DFT results

Task: estimate the PBE0 result for alpha-cristobalite GeO2.
Answer: calculated electronic band gap 6.07 eV
Experiment gives GeO2 (rutile, P42/mnm) a band gap of 4.6 eV (single crystal, spectroscopic ellipsometry).

Task: estimate the hybrid DFT (HSE06) result for Cs2PbSnBr5Cl (Amm2, orthorhombic).
Answer: calculated electronic band gap 1.35 eV

Q: What does DFT (r2SCAN) give for the (100) surface of InGa4As5 (I-4, tetragonal) (thickness t = 4.6 Å)?
A: The calculated electronic band gap is 0.69 eV.
Experiment gives Ga0.8In0.2As (alloy, F-43m) a band gap of 1.13 eV (film, 300 K, direct, epitaxial single crystal on (100) GaAs, n = 1e17 to 1e18 cm-3, electroreflectance).

Q: What does DFT (PBEsol) give for Ca4Te3Se (Pm-3m, cubic)?
A: The calculated electronic band gap is 1.45 eV.